DFT results

PBEsol gives digallium trisulfide (R-3c, no. 167) a volume of 18 Å³/atom. In the lab, Ga2S3 (Cc) shows a volume of 21.34 Å³/atom (294 K, diffraction).
PET-OMat-S (machine-learned potential) predicts that Ga3AlAs3Sb (P3m1, no. 156) has an elastic modulus C44 of 27.29 GPa, an isotropic Poisson ratio (VRH) of 0.251, a hardness (Vickers, empirical estimate) of 4.806 GPa, an aggregate compressional wave velocity V_P of 4.487 km/s, an aggregate shear-wave velocity V_S of 2.587 km/s and an elastic Debye temperature θ_D of 290.8 K.